## C2 Ca1 Hf1 Ni2 (No. 115), neutral Ca vacancy defect, supercell size: 24 atoms
r2SCAN results
density of states N(E) averaged over approximately E_F ± 0.4 eV: 0.493 states/eV per atom

## Mo5 W2(100) (No. 12), 4.7 Å slab
EAM (force field) results
surface energy γ: 3.18 J m⁻²

## Ti2 Zr1 (No. 191), neutral antisite Ti on the Zr sublattice, supercell size: 36 atoms
PBE results
density of states N(E) averaged over approximately E_F ± 0.4 eV: 1.156 states/eV per atom

## TlInS2-II(11-20), 7.7 Å slab
WC results
E_vac − E_CBM: 4.52 eV

## InScAl2O6 (P21/c), (001) surface, 10.3 Å film
SevenNet-l3i5 (machine-learned potential) results
surface energy γ: 0.98 J m⁻²

## C1 P5 Ti6 (No. 10), O replacing P (site 2 of 3), 10% O doping
LDA results
density of states N(E) averaged over approximately E_F ± 0.4 eV: 0.571 states/eV per atom

## ordered BiSeI0.5Br0.5 (No. 31)
MS2 results
remark: doubtful: it relaxed to a cell whose proportions differ from the given one's by over 8%
harmonic mean of the directional hole effective masses: 1.800 m_0
energy of mixing ΔE_mix (reference states: BiSeI and BiSeBr, both in space group Pnma): 3.627 meV/atom

## fcc La
SevenNet-0 (machine-learned potential) results
volume: 37.1 A^3/atom
measured: volume 37.30 Å³/atom (diffraction)